At the r2SCAN level, the (213) facet of Fe2Rh (I4/mmm, tetragonal) shows a surface energy per unit area of 2.57 J m⁻².
According to r2SCAN+rVV10, GaAlSb2 (I-42d, tetragonal) has a lattice thermal conductivity along the a axis at room temperature from the Boltzmann transport equation with r2SCAN of 42.52 W m⁻¹ K⁻¹, a r2SCAN lattice thermal conductivity κL in the b direction at room temperature from the phonon Boltzmann equation of 42.52 W m⁻¹ K⁻¹, a c-axis phonon thermal conductivity κph at room temperature (Boltzmann transport equation, r²SCAN meta-GGA) of 40.04 W m⁻¹ K⁻¹, a mean free path above which phonons carry half of the heat at room temperature (Boltzmann transport, r²SCAN) of 1259.1 nm, an isotropic average of the lattice thermal conductivity tensor at room temperature without isotopic disorder (phonon Boltzmann equation, r2SCAN meta-GGA) of 42.58 W m⁻¹ K⁻¹ and a Γ_4ph/Γ_total of heat-carrying phonons at room temperature (r2SCAN, BTE) of 18.8 %.
At the r2SCAN+rVV10 level, ZnIn4ON4 (Cmc21, orthorhombic) shows a formation energy per atom of -0.43 eV/atom.
At the DD-RSH-CAM with spin-orbit coupling level, WMoSe2S2 (P-6m2, hexagonal) shows a calculated E_gap of 0.69 eV. Measurements on WMoSe2S2 (alloy, P63/mmc) find an optical gap of 1.74 eV (nanostructure, UV-Vis absorbance).
At the r2SCAN level, the (101) facet of BeH2 (P41212, tetragonal) shows a surface energy per unit area of 0.47 J m⁻².
According to r2SCAN, Gd2AsO2 (Cmce, orthorhombic) has a density ρ of 7.13 g/cm^3, a formation energy with respect to competing phases of 46 meV/atom and an atomization energy per atom of 6.23 eV/atom.
At the r2SCAN level, Fe2Al3Si (Fd-3m, cubic) shows a highest magnetic moment on any atom of 1.27 Bohr magnetons, a μ_0M_s of 0.00 T, a magnitude of the spin polarization at the Fermi level of 0.00 % and an energy of the lowest non-ferromagnetic order relative to the ferromagnetic state of -39 meV per magnetic atom.
According to HSE06, Co4Sn3Ge3Te6 (R-3, rhombohedral) has a calculated E_gap of 1.08 eV.
According to r2SCAN, the (116) surface of Sr2Pt7AlAs3 (I-4m2) has a surface energy per unit area of 0.96 J m⁻².
According to r2SCAN, NaBa4Ge2ON5 (P-1, triclinic) has a net spin moment of 0.00 μB per atom.
According to Boltzmann equation in PET-OMat, on a structure that the potential relaxed and DFT didn't, Mg2MnF6 (P42/mnm, tetragonal) (temperature: 300) (remark: without scattering by spins) has a lattice contribution to the thermal conductivity along b at room temperature (Boltzmann transport, ML interatomic potential) of 7.57 W m⁻¹ K⁻¹ and a c-axis lattice thermal conductivity at room temperature from the Boltzmann transport equation with a machine-learned potential of 8.07 W m⁻¹ K⁻¹.
At the PBEsol level, Ta6Nb2O13F11 (C2/m) shows a modulus of rigidity (G) of 71 GPa and an E of 184 GPa.
According to r2SCAN+rVV10, defect chalcopyrite CdGa2Te4 has a highest principal lattice thermal conductivity (LTC) at room temperature from an r2SCAN phonon BTE calculation of 3.84 W m⁻¹ K⁻¹.
At the Boltzmann equation in PBEsol level, Ag4Mn3O8 (P41212, tetragonal) (temperature: 300) (remark: without scattering by spins) shows an average lattice thermal conductivity at room temperature from the Boltzmann transport equation (PBEsol) of 0.88 W m⁻¹ K⁻¹, a lowest directional κL at room temperature from the PBEsol phonon Boltzmann transport equation of 0.85 W m⁻¹ K⁻¹ and a ratio of highest to lowest directional lattice thermal conductivity at room temperature from the Boltzmann transport equation with PBEsol of 1.06.
According to r2SCAN+rVV10, emplectite (BiCuS2) has a lattice thermal conductivity along the a axis at room temperature from the Boltzmann transport equation with r2SCAN of 2.92 W m⁻¹ K⁻¹, a r2SCAN lattice thermal conductivity κL in the b direction at room temperature from the phonon Boltzmann equation of 4.30 W m⁻¹ K⁻¹, a c-axis phonon thermal conductivity κph at room temperature (Boltzmann transport equation, r²SCAN meta-GGA) of 1.82 W m⁻¹ K⁻¹, a mean free path above which phonons carry half of the heat at room temperature (Boltzmann transport, r²SCAN) of 69.6 nm, an isotropic average of the lattice thermal conductivity tensor at room temperature without isotopic disorder (phonon Boltzmann equation, r2SCAN meta-GGA) of 3.02 W m⁻¹ K⁻¹ and a Γ_4ph/Γ_total of heat-carrying phonons at room temperature (r2SCAN, BTE) of 15.2 %. Experiment gives it a thermal conductivity of 0.5 W/(m K) (300 K).
According to Meep, on r2SCAN with the gap of HSE06, HgGe5Si2SbAs (P3m1, trigonal) has a WGP ER (λ = 365 nm) of 44.5 dB and a WGP transmission T (λ = 365 nm) of 57 %.
According to r2SCAN+rVV10, MgBeTeS (R3m, rhombohedral) has a mean atomic volume of 22.7 Å3/atom.
According to r2SCAN with independent particles and HSE06's gap, at 589 nm, Na2Tl12TiNb6O24 (C2/m, monoclinic) has a Δn at 589 nm (for hν < direct Eg) of 0.079 and a n at 589 nm (for ħω < direct Eg) of 2.17.
At the r2SCAN level, TiC8 (P6/mmm, hexagonal) shows a highest magnetic moment on any atom of 1.11 Bohr magnetons, a μ_0M_s of 0.00 T, a magnitude of the spin polarization at the Fermi level of 0.00 % and an energy of the lowest non-ferromagnetic order relative to the ferromagnetic state of -26 meV per magnetic atom.
At the r2SCAN+U, with HSE06's ε∞ level, LaFeF6 (R-3, rhombohedral) shows an εs of 22.1.
At the a fit to the RPA's screening (on r2SCAN's bands) level, Li2BeSe2 (Ibam) shows a screening wave vector of 1.20 Å⁻¹.
At the r2SCANh level, BeCdAs4 (F222) shows a net spin moment of 0.00 μB per atom.
According to HSE06, marcasite-type FeP2 has a calculated E_gap of 1.57 eV. Experiment gives it a band gap of 0.37 eV.
At the r2SCAN level, Li2Bi2O5 (C2/m) (remark: only rough, in a semimetal) shows an intermediate-to-maximum principal plasma frequency ratio of 0.33.
At the r2SCAN level, the (100) facet of PrIr2Si2 (P4/nmm, tetragonal) shows an E_vac − EF of 4.11 eV.
At the r2SCAN level, Sc2GeAsO2 (P21/m, monoclinic) shows a net spin moment of 0.00 μB per atom.
At the HSE06 level, Ho2O2(SO4) (C2/c, monoclinic) (remark: 4f levels left out) shows a calculated direct gap Eg^dir of 7.21 eV.
At the HSE06 level, orthorhombic perovskite LaGaO3 shows a calculated direct gap Eg^dir of 5.51 eV. As measured, it has a band gap of 4.4 eV.
According to r2SCAN+U, quasi-harmonic to first order, BaMoO3 (P4/mmm) has an αV/3 (300 K, r2SCAN+U) of 7.5 ppm/°C, an average linear CTE (300–1000 K, r2SCAN+U) of 8.7 ppm/°C, a mean Grüneisen coefficient at room temperature using Hubbard-corrected r2SCAN of 1.53 and a r2SCAN+U thermal pressure coefficient at room temperature of 3.80 MPa/K. In experiments on BaMoO3 (Pm-3m), the linear thermal expansion coefficient is 9.47 10⁻⁶/K (298 to 873 K).
At the r2SCAN level, Li2Zr7S9 (P-3m1, trigonal) shows a density ρ of 4.89 g/cm^3, a formation energy with respect to competing phases of 36 meV/atom, an atomization energy per atom of 5.64 eV/atom and a N(EF) of 0.31 per eV per atom.
At the Boltzmann equation in r2SCAN level, GeO2 (C2/c, monoclinic) (temperature: 300) shows an average frequency-normalised phonon broadening at room temperature at the r2SCAN level of 8.8 %.
At the r2SCAN+rVV10 level, TmAuTe2 (P-3m1, trigonal) shows a density ρ of 9.52 g/cm^3 and a formation energy with respect to competing phases of 163 meV/atom.